{"formula": "LiMgVO4", "sg": "Cmcm", "xc": "r²SCAN+rVV10", "cell volume per atom [Å³/atom]": 10.6, "expt.": "volume = 10.80 Å³/atom (293 K, diffraction)"}
{"formula": "K2ZnGeO4", "sg": "I-4, tetragonal", "xc": "r²SCANh", "enthalpy of formation [eV/atom]": -1.89}
{"formula": "KC2N3", "sg": "Cm", "xc": "r²SCAN+rVV10", "cell volume per atom [Å³/atom]": 12.8, "expt.": "KC2N3 (P21/c): volume = 15.18 Å³/atom (diffraction)"}
{"formula": "Na4Li(SO4)2F", "sg": "I-4, tetragonal", "xc": "DFT-HSE06", "magnetic moment [Bohr magnetons per atom]": 0.00}